Q: What does HSEsol give for Au2NaSb (#225)?
A: The computed energy gap is 0.00 eV.

Task: estimate the DFT (PBEsol) result for ordered In0.5Al0.5N (#166) (remark: without LO-TO splitting).
Answer: highest Γ-point phonon frequency 607 1/cm

Task: estimate the GFN1-xTB (tight binding) result for Cu (Fm-3m) (-2.4% biaxial strain in the (001) plane).
Answer: atomic volume 13.8 A^3/atom
In experiments on unstrained Cu (Fm-3m), the volume is 11.50 Å³/atom (diffraction).

Q: What does HSE06@PBE give for AlAsGa2P2 (#119)?
A: The computed Eg^dir is 2.203 eV.

Task: estimate the DFT (PBEsol) result for BeSe2Zn (#160) ((0001)-plane biaxial strain: +1.5%).
Answer: c33 137.4 GPa, c44 33.85 GPa, energy relative to the unstrained structure 3.522 meV atom⁻¹, average in-plane normal stress (+ tensile, − compressive) 2.087 GPa, Poisson's ratio (Voigt–Reuss–Hill average) 0.265 and polycrystalline longitudinal elastic wave velocity vl 4.859 km s⁻¹

Task: estimate the HSE06@PBE result for GaAl2BN4 (I-42m) (-0.8% biaxial strain in the (100) plane).
Answer: computed energy gap 4.29 eV

Task: estimate the DFT (PBEsol) result for CuKTe (#129).
Answer: atomic volume 26.1 A^3/atom
When CuKTe (P63/mmc) is measured, the volume is 28.57 Å³/atom (diffraction).

Q: What does DFT (PBEsol) give for BaGaGeH (#156)?
A: The atomic volume is 20.4 A^3/atom.

Q: What does DFT (PBEsol) give for D022 Al3V (uniaxial strain ε = -0.8% along [110]) (remark: without LO-TO splitting)?
A: The highest Γ-point phonon frequency is 406 1/cm.

Task: estimate the DFT (PBEsol) result for PdTe2 (#164) (at 2 GPa).
Answer: DOS near EF (about ±0.2 eV) 0.477 states/eV per atom, mean Fermi velocity ⟨vF⟩ 6.927 10⁵ m/s, directionally averaged bare plasma frequency 6.028 eV, in-plane Drude plasma frequency 6.186 eV, ωp ∥ c 5.699 eV and direction-averaged resistivity scaling figure of merit (ρ0λ) 12.14 10⁻¹⁶ Ω m²
In the lab, PdTe2 (P-3m1) at ambient pressure shows a plasma energy of 4.5 eV (in the basal plane, 10 K, infrared reflectivity). In the lab, PdTe2 (P-3m1) shows a plasma energy of 4.5 eV (roughly, in the basal plane, at a low temperature, from the optical conductivity's spectral weight, on a single crystal).

Q: What does r2SCAN meta-GGA give for TaWMoN3 (P3m1)?
A: The c33 is 720.6 GPa, the c44 is 126.7 GPa, the directionally averaged bare plasma frequency is 5.352 eV, the in-plane Drude plasma frequency is 5.721 eV, the ωp ∥ c is 4.525 eV and the direction-averaged resistivity scaling figure of merit (ρ0λ) is 8.918 10⁻¹⁶ Ω m².

Q: What does DFT (PBE) give for NaCl-type CHf?
A: The atomic volume is 12.6 A^3/atom.

Q: What does WC give for rutile O2Ru (uniaxial strain ε = +0.5% along [001])?
A: The atomic volume is 10.4 A^3/atom.
As measured, unstrained O2Ru (P42/mnm) has a volume of 10.45 Å³/atom (diffraction).

Q: What does DFT-LDA give for Ga2AlP2Sb (Cm)?
A: The computed energy gap is 0.69 eV.

Q: What does DFT (PBEsol) give for LaIr2 (Fd-3m)?
A: The crystal density is 15.59 g cm⁻³, the average distance from each atom to its closest neighbor is 2.857 Å, the unit-cell parameter a is 7.640 Å and the avg. NN distance at the La site (16 neighbors) is 3.203 Å.
When it is measured, a = 7.694 Å (single crystal, single-crystal X-ray diffraction).

Q: What does DFT (PBEsol) give for NaTl-type CdLi?
A: The crystal density is 5.485 g cm⁻³, the average distance from each atom to its closest neighbor is 2.863 Å, the unit-cell parameter a is 6.612 Å and the avg. NN distance at the Cd site (8 neighbors) is 2.863 Å.
Measurements on it find a = 6.687 Å (B32 (NaTl type)).